DFT results

r²SCAN shifted to the HSE06 gap with spin–orbit coupling predicts that BiMgBa<sub>2</sub>Sb (space group Cmc2<sub>1</sub>) has a refractive index at 589 nm (along a) of 3.96, a refractive index at 589 nm (along b) of 3.94 and a refractive index at 589 nm (along c) of 3.93.

DFT-r2SCAN predicts that Lu2TiO5 (space group Pnma) has an electron mass (along b) of 1.7 m_e and an electron mass (along c) of 1.8 m_e.

DFT-r2SCAN gives Ga<sub>2</sub>Pt<sub>3</sub>Sb (space group Cmcm) a volume of 18 Å³/atom.

r²SCAN+U predicts that WZn<sub>2</sub>CuO<sub>6</sub> (space group P2<sub>1</sub>/c) has an energy above hull of 95 meV/atom and a density of 7.45 g/cm³.

DFT-r2SCAN gives Al<sub>3</sub>Ga<sub>6</sub>Zn<sub>2</sub> (space group R-3m) a volume of 17 Å³/atom.

r²SCAN+rVV10 gives Bi<sub>3</sub>PdSr (space group Pmn2<sub>1</sub>) an interband ε2 (3 eV) of 12 and an interband ε2 (5 eV) of 6.7.

r²SCAN+U gives W<sub>2</sub>CrAlO<sub>8</sub> (space group P2/c) a bulk modulus of 231 GPa.

DFT-HSE06 predicts that AlBa<sub>2</sub>H<sub>7</sub> (space group C2/c) has a computed least direct gap of 4.17 eV and a computed band gap with spin-orbit coupling of 4.00 eV.

r²SCAN+U gives SnMn<sub>2</sub>BiO<sub>6</sub> (space group P1) a field gradient Vzz (Bi) of 15.2 ×10²¹ V/m², a field gradient's asymmetry (Bi) of 0.56, a quadrupole coupling size (Bi) of 155 MHz, a highest NQR line (Bi) of 25.2 MHz, a field gradient Vzz (Sn) of 6.39 ×10²¹ V/m² and a field gradient's asymmetry (Sn) of 0.59.

DFT-r2SCAN predicts that La<sub>3</sub>Ge<sub>4</sub>Si<sub>2</sub> (space group C2/m) has a computed band gap of 0.0 eV.

r²SCAN+rVV10 predicts that NpCs<sub>2</sub>Br<sub>4</sub>Cl<sub>2</sub> (space group C2/m) has an electron density of states mass of 13 m_e, an effective density of conduction states at 300 K of 1.1e+21 per cm³, a distance to the next conduction band of its spin of 0.00 eV, a hole mass of 36 m_e, a hole density of states mass of 17 m_e and an effective density of valence states at 300 K of 1.8e+21 per cm³.

DFT-r2SCAN gives IrRhLa<sub>2</sub> (space group Amm2) a states at the Fermi level of 0.26 per eV per atom.

DFT-r2SCAN predicts that Rh<sub>7</sub>Ge (space group Fm-3m) has an interband ε2 (3 eV) of 14 and an interband ε2 (5 eV) of 6.1.

DFT-r2SCAN predicts that Cs₂RbGdF₆ (space group P2₁/c, No. 14) has a mean Bader basin volume (Cs) of 37.8 Å³, a mean Bader basin volume (Rb) of 25.7 Å³, a mean Bader basin volume (Gd) of 14.6 Å³ and a mean Bader basin volume (F) of 18.6 Å³.

DFT-r2SCAN gives SrAg5Al7 (space group Imm2) an elastic constant (C11) of 157 GPa, an elastic constant (C12) of 57.9 GPa, an elastic constant (C13) of 49.6 GPa, an elastic constant (C22) of 168 GPa, an elastic constant (C23) of 39.5 GPa and an elastic constant (C33) of 164 GPa.

DFT-r2SCAN gives NiAs-type manganese antimonide (space group P6<sub>3</sub>/mmc) a sizes of spin moments (with spin-orbit coupling, Mn) of 3.88 μB, a sizes of spin moments (with spin-orbit coupling, Sb) of 0.17 μB and a net spin moment (with spin-orbit coupling) of 3.72 μB per formula unit.

DFT-r2SCAN gives In<sub>5</sub>Pt<sub>2</sub>Zr<sub>4</sub> (space group P2/m) a mean Bader charge (Zr) of 1.46 e, a mean Bader charge (Pt) of -1.70 e and a mean Bader charge (In) of -0.48 e.

DFT-r2SCAN predicts that CoFe<sub>2</sub>ScC (space group P4/mmm) has an elastic constant (C11) of 300 GPa, an elastic constant (C12) of 55.7 GPa, an elastic constant (C13) of 64.3 GPa, an elastic constant (C33) of 291 GPa, an elastic constant (C44) of 46.3 GPa and an elastic constant (C66) of 74.8 GPa.

DFT-r2SCAN gives GaPtLu (space group Pnma) a plasma frequency of 4.51 eV, a rms Fermi velocity of 5.70 ×10⁵ m/s, a resistivity times mean free path of 14.5 ×10⁻¹⁶ Ω m², a lowest plasma frequency of 3.72 eV, a highest plasma frequency of 5.07 eV and a resistivity times mean free path along best axis of 11.2 ×10⁻¹⁶ Ω m².

r²SCAN+rVV10 predicts that C5H4O2 (space group Pna21) has a volume of 9 Å³/atom. As measured, C5H4O2 (Pna21) has a volume of 10.04 Å³/atom (150 K, diffraction).

DFT-r2SCAN predicts that GaCuPt<sub>2</sub>La (space group I-4m2) has a states at the Fermi level of 0.44 per eV per atom.

r²SCAN+rVV10 gives C<sub>6</sub>H<sub>7</sub>K<sub>2</sub>NO<sub>9</sub>S (space group P-1) an electron mass (at 4° from the normal to the bc plane) of 6.3 m_e and an electron mass (along b) of 23 m_e.

DFT-r2SCAN predicts that VW5Al2 (space group P-4m2) has a field gradient Vzz (V) of -0.10 ×10²¹ V/m², a field gradient's asymmetry (V) of 0.00, a quadrupole coupling size (V) of 0.121 MHz, a highest NQR line (V) of 0.026 MHz, a field gradient Vzz (Al) of -0.52 ×10²¹ V/m² and a field gradient's asymmetry (Al) of 0.84.

DFT-r2SCAN predicts that Gd<sub>3</sub>NCl<sub>6</sub> (space group P-1) has a bulk modulus of 35 GPa.